formula & space group & case & theory & remark & result & experiment \\
\hline
RbEuAsS$_3$ & P2$_1$/c, #14 & - & HISS & - & theoretical widest gap near the Fermi level 2.521 eV; theoretical gap between filled and empty levels 2.521 eV; largest spin moment on one atom 6.922 μB & band gap = 2.0 eV \\
YScPd & Pnma, #62 & (001) surface, 12.5 Å thin film & MS1 & - & work function 2.75 eV & - \\
Hg3SeTe2 & I-4m2 & (100) surface, 4.5 Å film & HSE03 & - & theoretical smallest direct gap 1.559 eV & - \\
Bi$_2$AlGaO$_6$ & Pcc2, #27 & - & r2SCAN & - & formation energy -2.01 eV per atom & - \\
Cu2SnTe3 & Imm2 & - & LDA & - & density of states within about 0.4 eV of the Fermi level 0.241 states/eV per atom & - \\
RbKAgP & Amm2, #38 & $\mathrm{Na_{Rb}}$ defect, sublattice concentration 1/8 & r2SCAN & - & lattice constant a 5.986 Å; lattice constant b 10.01 Å; lattice constant c 7.813 Å; mean distance from the doped site to its 15 nearest neighbours 3.653 Å; change in volume per atom -1.799 % & - \\
PtGaSi & - & (101) surface slab, ~10 Å thick, indexed on the ordered crystal's axes, outermost Ga replaced by In & HSE06 & - & work function 4.55 eV & - \\
W$_5$Si$_3$ (pentatungsten trisilicide) & C2/c, #15 & $\mathrm{Re_{W}}$ defect (6-fold site), sublattice concentration 1/20 & r2SCAN & - & density of states within about 0.4 eV of the Fermi level 0.580 states/eV per atom & - \\
Li$_2$B$_2$S$_5$ & Cmcm, #63 & $\mathrm{Ge_{B}}$ defect, sublattice concentration 1/8 & PBEsol & - & theoretical gap between filled and empty levels 0.318 eV & - \\
TlCuMnSe$_2$ & I$\bar{4}$m2, #119 & $\mathrm{Bi_{Mn}}$ defect, sublattice concentration 1/5 & GAM & not the ground state & net spin moment of the cell 19 μB; largest spin moment on one atom 4.260 μB & - \\
HfZr3Ti4N8 & R3m & V substituting for Ti (site 3 of 4), 25% V & HSE06 & - & density of states within about 0.4 eV of the Fermi level 0.332 states/eV per atom & - \\
YAu$_4$Sn & P4/mmm, #123 & - & r2SCAN+SOC & - & density of states within about 0.4 eV of the Fermi level 0.340 states/eV per atom & - \\
Ta$_3$W$_2$Mo$_3$ & Immm, #71 & (010) surface, 9.0 Å thin film & r2SCAN & - & work function 4.68 eV & - \\
MgPd$_5$Zn$_2$ & I4/mmm, #139 & (100) surface, 8.2 Å thin film & PBEsol & - & density of states within about 0.2 eV of the Fermi level 0.262 states/eV per atom & - \\
TiBi2 & I4/mcm & - & r2SCAN & - & density of states within about 0.2 eV of the Fermi level 0.515 states/eV per atom & - \\
Ba$_5$Au$_2$O$_8$ & I4/mmm, #139 & - & rMGGAC & - & theoretical band gap 1.94 eV & - \\